According to r2SCAN, Nb₄W₂Mo₃ intermetallic (P-3m1, No. 164) (+1% biaxial strain in the (0001) plane) has a unit cell dimension a of 4.588 Å, a c of 8.293 Å, a mass per unit volume of 11.28 g/cm^3, an average nearest-neighbour interatomic distance of 2.725 Å, a minimum first-shell distance around W of 2.675 Å and a maximum distance from W to its first-shell neighbors of 2.821 Å.
At the PBEsol level, Fe4CoNi3 (P4mm) shows a calculated E_gap of 0.00 eV.
According to r2SCAN, B2 LaP (remark: doubtful) has a mean Fermi speed of 3.844 10⁵ m/s.
At the MACE-MPA-0 (machine-learned potential) level, Li₇Pt₂ intermetallic (P-31m, No. 162) shows a ΔHf of -0.29 eV per atom.
At the N12 level, TaV₂Cr₄Mo intermetallic (Pmmm, No. 47) shows a ΔHf of 0.01 eV per atom.
At the PBEsol level, Cu₄Ge₂Se₃S₃ (Pmm2, No. 25) (Pmm2 order with 50% unlike pairs) shows a ΔHf of -0.24 eV per atom.
At the MGGAC level, Cu₂SnS₂Te (Imm2, No. 44) shows a conduction-band effective mass of 0.14 m_e.
At the r2SCAN+D3(BJ) level, Si2H2Cl4 (P21/c) (at 1 GPa) shows a volume of 20.9 A^3/atom.
When unstrained Si (Fd-3m) is measured, the smallest direct gap is 3.5 eV (298 K, at zone centre). At the DD-r2SCANH level, Si (C2/m, No. 12) (+3.6% biaxial strain in the (010) plane, other dimensions held) shows a calculated minimum direct band gap of 1.605 eV.
According to HSE06, the scandium gallium aluminum nitride ScGa₃Al₃N₇ (Cm, No. 8) (-1.5% uniaxial strain along [010]) has a calculated E_gap of 3.97 eV.
At the PBEsol level, Ce₂Pt₄ZnPb₃ intermetallic (P-4m2, No. 115) shows a ΔHf of -0.42 eV per atom.
According to GAM, the barium strontium iridium oxide Ba₂SrIrO₆ (Fm-3m, No. 225) has a net magnetization of 0.30 μB per atom.
According to TM, the strontium bismuth sulfide Sr₄Bi₂S (I4/mmm, No. 139) has a conduction-band effective mass of 0.08 m_e.
At the PBEsol level, Ga₂Se₂Te (I4₁md, No. 109) shows a conduction-band effective mass of 0.35 m_e.
At the HSE06 level, LaAsSb (P4/nmm, No. 129) shows a DOS within ~0.4 eV of EF of 0.579 states/eV per atom.
In the lab, unstrained Na2FeC5N6H4O3 (Pnnm) shows an optical gap of 2.5 eV (single crystal, along c, 100 K, polarized absorption). At the LDA level, Na₂FeC₅N₆H₄O₃ (Pnnm, No. 58) (-1% biaxial strain in the (001) plane) shows a calculated E_gap of 2.30 eV.
According to rVV10, C32H22Br2O2 (P-1) (remark: doubtful) has a hole conductivity effective mass (directional harmonic mean) of 1.441 m_e.
According to r2SCAN, the potassium sulfide K₂S₃ (Cmc2₁, No. 36) has a calculated E_gap of 1.57 eV.
At the rMS-RPBEl level, Hf4AlC2As (P-6m2) (on the lattice of Hf4InC2As) shows a DOS within ~0.2 eV of EF of 0.417 states/eV per atom.
According to SOGGA, FeIr₆Cu intermetallic (P4/mmm, No. 123) (-2.4% uniaxial strain along [110]) has a net magnetization of 0.00 μB per atom.
According to HSE12, GeSi₄C₅ (P3m1, No. 156) (on the lattice of SnSi4C5) has a calculated E_gap of 2.84 eV.
At the r2SCAN level, SeO₃ (Cmcm, No. 63) shows a calculated E_gap of 2.87 eV.
At the r2SCANh level, C₄H₂₀Cl₆Ir₂O₆ (P-1, No. 2) (+0.8% biaxial strain in the (001) plane) shows a calculated minimum direct band gap of 3.439 eV.
At the MVS level, Mn₂GeCl₆ (C2/m, No. 12) shows a hole conductivity effective mass (directional harmonic mean) of 1.697 m_e and a maximum atom-resolved spin moment of 4.551 μ_B.